DFT (r2SCAN) run on Rh2NiTe4 (space group #12) finished: incompressibility = 77 GPa
r²SCAN+rVV10 run on In2SrI8 (space group #12) finished: weight loss as iodine in the first decomposition step = 28.6 %
DFT (r2SCAN) run on Ti2Fe4O9 (space group #1) finished: shear modulus of elasticity = 78 GPa, modulus of elasticity = 207 GPa
hybrid DFT (HSE06) run on fergusonite samarium niobate (remark: 4f levels left out) finished: calculated bandgap = 5.25 eV [measured: band gap 4.95 eV (monoclinic fergusonite, powder, UV-vis diffuse reflectance)]